First-principles data

We ran rev-vdW-DF2 on rhombohedral Bi1 Ge3 Sc1 Te6 (No. 160) and found that its cell volume per atom is 30 Å^3/atom.
When PbP2O6F2 (P-3) is calculated with rev-vdW-DF2, the cell volume per atom is 14 Å^3/atom.
When BaSrRu2O6 (P63/mmc) (at 2 GPa) is calculated with PET-OMAD-S (machine-learned potential), the cell volume per atom is 13 Å^3/atom.
When Cs2AgBiBr6 (Fm-3m) (+2.4% biaxial strain in the (001) plane) is calculated with PET-OMat-S (machine-learned potential), the cell volume per atom is 39 Å^3/atom.
When tetragonal Au1 Cs4 O2 Rb1 Se1 (No. 123) is calculated with HSE06, the cell volume per atom is 37 Å^3/atom.
When rhombohedral F1 H4 Na5 (No. 166) is calculated with PBEsol, the cell volume per atom is 13 Å^3/atom.
We ran PBEsol on orthorhombic Ga4 In1 P3 Sb2 (No. 44) and found that its cell volume per atom is 24 Å^3/atom.
When monoclinic Pd3 Si4 (No. 12) (+2% biaxial strain parallel to (001)) is calculated with PET-OMat-S (machine-learned potential), the cell volume per atom is 16 Å^3/atom.
We ran HSE06 on hexagonal Ta4 V3 (No. 191) and found that its cell volume per atom is 16 Å^3/atom.
We ran SevenNet-0 (machine-learned potential) on monoclinic C2 Hf1 N2 Ta1 Ti2 (No. 12) and found that its cell volume per atom is 11 Å^3/atom.
When NaCl-type InP (+2.4% uniaxial strain parallel to [110]) is calculated with r2SCAN, the cell volume per atom is 21 Å^3/atom. As measured, unstrained InP (F-43m) has a volume of 25.27 Å³/atom (diffraction).
We ran PBEsol on orthorhombic As2 Cr1 Ru1 (No. 26) and found that its cell volume per atom is 15 Å^3/atom.